Simulation summary

DFT (r2SCAN) gives SrMg$_{2}$AsP [Cmme] ((2,2) superlattice) a CBM effective mass of 0.29 m_e.
DFT (r2SCAN) gives ordered PbHf$_{0.5}$Zr$_{0.5}$O$_{3}$ [Amm2] ((2,2) superlattice) an average distance from Zr to its 6 nearest neighbors of 2.102 angstrom.
PET-OMat-S (machine-learned potential) predicts that TaNb$_{2}$Mo$_{3}$ [Cmmm] has an arithmetic mean of the Voigt and Reuss shear moduli of 56.73 GPa, an E$_{VRH}$ of 156.4 GPa, a largest normal-mode wavenumber at the simulation cell's Brillouin-zone center of 246.6 cm-1, a Poisson's ratio ν$_{H}$ in the Hill approximation of 0.379, a longitudinal acoustic velocity (polycrystalline average) of 5.209 km s⁻¹ and a v$_{t}$ (polycrystal) of 2.301 km s⁻¹.
DFT (r2SCAN) gives Ni$_{3}$Li [Pm$\bar{3}$m] a computed band gap of 0.00 eV.
Measurements on PbSe (Fm-3m) find a shear modulus of 25.9 GPa (clausthalite), a Young's modulus of 64.8 GPa, a C11 of 123.7 GPa (300 K), a C12 of 19.7 GPa (rock salt, 77.4 K), a C44 of 15.53 GPa (cubic, single crystal, 298 K) and a Poisson's ratio of 0.29 (300 K, ultrasonic pulse-echo). DFT (PBEsol) predicts that rock-salt PbSe [Fm$\bar{3}$m] has an arithmetic mean of the Voigt and Reuss shear moduli of 30.33 GPa, an E$_{VRH}$ of 76.61 GPa, a c$_{11}$ of 138.4 GPa, a c$_{12}$ of 11.63 GPa, a c$_{44}$ of 17.60 GPa and a Poisson's ratio ν$_{H}$ in the Hill approximation of 0.263.
DFT (r2SCAN) predicts that Zr8Cu2AsP [P422] (1 + 1 superlattice) has a mean atomic volume of 19.2 Å³ per atom.
TM gives FeCoPd3 [R3m] a DOS near E$_{F}$ (about ±0.4 eV) of 0.950 states/eV per atom, a spin polarisation of the electronic states near the Fermi level of -63.19 % and a max. atomic spin moment m$_{s}$ of 2.972 μB.
MS-PBEl gives Cs$_{2}$MoBr$_{6}$ [P$\bar{3}$m1] a max. atomic spin moment m$_{s}$ of 1.717 μB.
DFT-LDA predicts that ordered GaP$_{0.5}$Sb$_{0.25}$As$_{0.25}$ [Cm] ((1,1) superlattice) has a mean atomic volume of 22.4 Å³ per atom.
DFT (PBEsol) gives PdCu$_{4}$Au$_{2}$ [P$\bar{4}$m2] a DOS near E$_{F}$ (about ±0.4 eV) of 0.309 states/eV per atom.
DFT (r2SCAN) gives Cr3Sn [P63/mmc] a DOS near E$_{F}$ (about ±0.4 eV) of 0.928 states/eV per atom.
DFT (r2SCAN) predicts that NbVCrAl [Ama2] has an E$_{form}$ of -0.03 eV per atom.